Simulation summary

Q: What does rSCAN give for Ba₂Pt₂Au₂BiAsSb₂ (Pm)?
A: The calculated electronic band gap is 0.00 eV.

Task: estimate the vdW-DF-cx result for Ge-site Ga in Sc₄Ir₇Ge₆ (Im3̄m) (1 out of 12) (remark: doubtful: it includes the strain energy of another functional's geometry).
Answer: energy of substitution 0.22 eV

Q: What does r2SCAN give for the (100) facet of KNaGdTaO₅ (P4/nmm) (5.6 Å thick)?
A: The surface energy σ is 0.83 J/m2.

Task: estimate the PBEsol result for a neutral Pt vacancy (next to 8 Pt, 2 W and 2 Zn) in WPt₆Zn (P4/mmm) (32-site supercell).
Answer: density of states within about 0.4 eV of the Fermi energy 0.547 states/eV per atom

Task: estimate the r2SCAN result for Pd₈Au (C2/m).
Answer: length of lattice vector a 9.224 angstrom, b-axis length 8.342 angstrom, c lattice constant 3.946 angstrom, theoretical density 12.68 g/cm3, average nearest-neighbor distance 2.763 angstrom and mean bond length at the Au site for 12-fold coordination 2.795 angstrom

Q: What does r2SCAN give for Te-site As (site 2 of 4) in Hf₄ZrSe₆Te₄ (P3m1) (1 out of 12) (remark: doubtful: it includes the strain energy of another functional's geometry)?
A: The energy of substitution is 1.09 eV.

Q: What does PBEsol give for Sc5Sb4Se (Immm) (remark: without LO-TO splitting)?
A: The highest optical phonon frequency at Γ is 243 cm-1.

Q: What does r2SCAN give for Ge-site Na in kesterite CZGS (1 out of 4)?
A: The energy of substitution is 1.01 eV.

Task: estimate the r2SCAN result for the (001) facet of Ca₄PtAu (C2/c) (10.9 Å thick).
Answer: average nearest-neighbor distance 2.897 angstrom, height difference between the highest and lowest nuclei in the film 9.405 angstrom and shortest interatomic distance d_min 2.743 angstrom

Q: What does HSE06 give for the (0001) surface of Pd3Te2 (R32) (7.9 Å film)?
A: The density of states within about 0.2 eV of the Fermi energy is 0.615 states/eV per atom.

Q: What does PBEsol+DMFT give for RuRhFe2P4 (Pm)?
A: The largest persistent d-electron local moment in the paramagnet is 0.174 μB, the largest instantaneous d-shell moment m_inst is 1.609 μB and the quasiparticle mass enhancement is 1.284.

Q: What does BEEF-vdW give for a neutral Te vacancy (site 2 of 2) in La4Te3S (R-3m) (32-atom cell)?
A: The density of states within about 0.4 eV of the Fermi energy is 0.849 states/eV per atom.

Q: What does EV93 give for a neutral Mo-on-W antisite (site 3 of 3) in NbW6Mo (P4/mmm) (32-atom cell)?
A: The density of states within about 0.4 eV of the Fermi energy is 0.421 states/eV per atom.

Task: estimate the LDA result for the (112̄0) facet of MgZr₂N (R3m) (9.8 Å thick).
Answer: density of states within about 0.2 eV of the Fermi energy 0.823 states/eV per atom

Task: estimate the LDA result for Ta-site Bi in M'-yttrium tantalate (P2/c) (1 out of 4) (remark: doubtful: it includes the strain energy of another functional's geometry).
Answer: energy of substitution 7.68 eV

Q: What does mBJ give for Mg-site Ag (site 1 of 2) in Mg₃MoN₄ (Pmn2₁) (1 out of 12)?
A: The total spin magnetic moment of the cell is 1 μB and the max. atomic spin moment m_s is 0.261 μB.

Q: What does r2SCAN give for LaNi₃Si₂ (P6₃/mmc)?
A: The calculated electronic band gap is 0.00 eV.

Q: What does PBEsol give for the (110) facet of Fe₂Pt₃Ni (P4/mmm) (3.8 Å thick)?
A: The workfunction is 5.23 eV.

Task: estimate the DD-RSH-CAM result for Al-site Zn (site 1 of 2) in Ga₂Al₃N₅ (I4/mmm) (1 out of 15).
Answer: calculated largest energy gap near the Fermi level 3.364 eV and calculated occupied-unoccupied gap 0.000 eV
Experimentally, Ga2Al3N5 (alloy, P63mc) has a band gap of 5.0 eV (film, 10 K, band-edge photoluminescence peak).

Task: estimate the PET-OMat-S (machine-learned potential) result for a neutral N vacancy (next to 3 Hf and 3 Zr) in HfZrMoN3 (P63mc) (48-atom cell, from the pure elements).
Answer: formation energy 3.24 eV

Task: estimate the HSE06 result for W₃Ta₂MoAl₂ (Pm).
Answer: calculated electronic band gap 0.00 eV

Q: What does MACE-MPA-0 (machine-learned potential) give for MnNiF₆ (R3̄)?
A: The elastic tensor component C44 is 57.93 GPa, the Hill-averaged Poisson ratio is 0.054, the longitudinal sound speed in the polycrystalline material is 4.816 km/s, the transverse wave speed c_T in a polycrystalline solid is 3.306 km/s and the θ_D^el is 465.2 K.

Q: What does BEEF-vdW give for a neutral Sc-on-Co antisite in Sc3CoZn2 (P4/mmm) (24-atom cell, from the pure elements) (remark: doubtful: it includes the strain energy of another functional's geometry)?
A: The formation energy is 2.09 eV.

Q: What does PET-OMAD-S (machine-learned potential) give for Ge substituting for As (next to 2 Bi and 4 Sb) in BiSbAs2 (Pm) (1 in 16)?
A: The energy of substitution is 0.26 eV.